C2H6Zn in P21/c; HSE06+D3(BJ); calculated band gap 5.52 eV
chalcopyrite zinc germanium phosphide, (110) plane strained biaxially by -0.5%; PBEsol; volume 19.6 Å³ per atom; vs expt.: unstrained ZnGeP2 (I-42d): volume = 20.05 Å³/atom (diffraction)
BaAg2PbSSe3 in Cm, No. 8; r2SCAN; reflectance at 589 nm 19.94 %; refractive index at 589 nm 2.286; extinction coefficient at 589 nm 0.789; refractive index at 193 nm 1.687; extinction coefficient at 193 nm 1.709
In3Se in I4/mmm, No. 139; PBEsol; calculated band gap 0.00 eV
LaCoGe in P4/nmm, No. 129, (001) plane strained biaxially by -2.25%; PBEsol; volume 19.5 Å³ per atom; vs expt.: unstrained LaCoGe (P4/nmm): volume = 20.60 Å³/atom (diffraction)
tetragonal YOF in P4/nmm, on the lattice of PuOF; r2SCAN (remark: without LO-TO splitting); highest zone-center phonon 491 cm⁻¹
L12 yttrium trialuminide; r2SCAN; lowest optical phonon at the zone centre (negative if imaginary) 179.2 cm⁻¹
Pd9InSn2 in P4/mmm; PET-OMat-S (machine-learned potential); volume 16.5 Å³ per atom
UNi2P2 in P4/nmm, No. 129; MACE-MPA-0 (machine-learned potential); formation energy -0.75 eV per atom
Ga4Al3N7 in R3m, No. 160; PBEsol; calculated smallest direct gap 2.080 eV
V3RhGaTe8 in R3m, No. 160; PBEsol; density of states within about 0.4 eV of the Fermi level 0.569 states/eV per atom; spin polarisation near the Fermi level -21.04 %; largest spin moment on one atom 0.586 μB
SbGaCl6 in C2, No. 5; GW (G₀W₀@HSE06); calculated smallest direct gap 5.205 eV; median energy of the optical transitions 9.165 eV
Li2BaSnO4 in I-42m, No. 121; PBEsol; lowest optical phonon at the zone centre (negative if imaginary) 132.8 cm⁻¹; mean electronic relative permittivity 3.804; long-wavelength refractive index (mean over directions) 1.950; birefringence (extraordinary less ordinary index) 0.044
ordered Hf0.5Zr0.5Ni4As2 in Cmmm, No. 65; MACE-MPA-0 (machine-learned potential); lowest optical phonon at the zone centre (negative if imaginary) 77.55 cm⁻¹
ordered Ge0.75Sn0.25C in Pm, No. 6; r2SCAN; density of states within about 0.2 eV of the Fermi level 0.243 states/eV per atom
WIrNi4 in F-43m, No. 216, (001) plane strained biaxially by -1%; LAK; density of states within about 0.2 eV of the Fermi level 1.011 states/eV per atom
ZnSe in P42/mnm, -1.5% biaxial strain in the (100) plane; LDA; electron effective mass 0.10 electron masses; vs expt.: unstrained ZnSe (cubic, F-43m): electron mass = 0.16 m_e
Mn3Pd5 in P2/m, No. 10; vdW-DF2; density of states within about 0.4 eV of the Fermi level 0.563 states/eV per atom; largest spin moment on one atom 3.643 μB; vs expt.: Mn3Pd5 (orthorhombic, Cmmm): ordered moment = 3.4 μB (powder, for Mn, other of two inequivalent Mn sites, neutron diffraction)
B1 indium arsenide, pressurized to 2 GPa; LAK; calculated band gap 0.00 eV; vs expt.: InAs (phase not stated) at ambient pressure: band gap = 0.36 eV (300 K, thermal band gap)
Zn3HfSe2Br6 in P2_1/c, No. 14; PBEsol; volume 27.3 Å³ per atom
Y2Pt5Si2 in P4/mmm, No. 123; r2SCAN; calculated band gap 0.00 eV
Co3In2 in P-3m1, No. 164; r2SCAN; elastic constant C13 72.81 GPa; elastic constant C33 176.6 GPa; elastic constant C44 65.90 GPa; largest spin moment on one atom 2.113 μB; Poisson's ratio (Hill average) 0.315; longitudinal speed of sound in a polycrystal 4.540 km/s
FeGa2 in P4/mmm; PBEsol (remark: not the ground state; doubtful); density of states within about 0.2 eV of the Fermi level 0.705 states/eV per atom; mean Fermi velocity 4.023 10⁵ m/s
beta-indium monoselenide, initialized in the P63/mmc phase; r2SCAN+D3(BJ); elastic constant C33 33.09 GPa; elastic constant C44 8.48 GPa; Poisson's ratio (Hill average) 0.268